{"formula": "TaP", "sg": "I41md", "case": "[110] axis strained uniaxially by +0.8%", "xc": "HSE", "volume [Å³ per atom]": 15.7}
{"formula": "TeSe", "sg": "Fm-3m", "xc": "r²SCAN", "volume [Å³ per atom]": 27.1}
{"formula": "RhCu2Al4", "sg": "Cmmm", "xc": "BEEF-vdW", "volume [Å³ per atom]": 14.7}
{"formula": "VZn3", "sg": "P63/mmc", "xc": "r²SCAN", "volume [Å³ per atom]": 14.1, "lab value": "VZn3 (Pm-3m): volume = 14.24 Å³/atom (diffraction)"}